formula	space group	lab value	method	heat of formation [eV per atom]
hexagonal La$_{2}$WO$_{6}$	P$\bar{6}$2c, No. 190	La2WO6 (phase not stated): formation enthalpy -2807 kJ/mol, or -3.233 eV/atom	r2SCAN+U	-3.26
cubic Ga$_{17}$As$_{15}$	I$\bar{4}$3m, No. 217	-	r2SCAN+rVV10	-0.37
monoclinic Te$_{6}$S$_{3}$O$_{20}$	Pm, No. 6	-	r2SCAN+D4	-1.20
VAl4	Cm	-	r2SCAN	-0.17
rhombohedral Mn$_{3}$Co$_{2}$	R$\bar{3}$m, No. 166	-	OFR2	0.05
Sc3Zr4Ge6Te	Pmmn	-	r2SCAN+rVV10	-0.96
tetragonal TiTaW$_{3}$Cd	P4/nmm, No. 129	-	r2SCAN	-0.06
triclinic Zr$_{7}$SnO$_{16}$	P1, No. 1	-	r2SCAN	-3.49
triclinic Ag$_{4}$Nb$_{5}$MoO$_{15}$F$_{5}$	P1, No. 1	-	r2SCAN+rVV10	-2.36
TiTaVCo3Ge2Bi	Cm	-	r2SCAN	-0.31
monoclinic YOF (yttrium oxide fluoride)	P2$_{1}$/c, No. 14	YOF (R-3m): formation enthalpy -1235 kJ/mol (powder, 298 K, oxide melt drop solution calorimetry)	r2SCAN	-4.20
cubic InAt	Fm$\bar{3}$m, No. 225	-	HSE06	-0.40
orthorhombic Ca$_{4}$Bi$_{2}$O	Pnma, No. 62	-	r2SCAN	-1.73
MgCdSe2	P-4m2	-	r2SCAN	-1.12
hexagonal MoN$_{2}$ (molybdenum dinitride)	P$\bar{6}$m2, No. 187	-	r2SCAN	-0.40
monoclinic Y$_{2}$Mo$_{3}$O$_{12}$ (yttrium molybdate)	C2/c, No. 15	-	r2SCAN	-2.73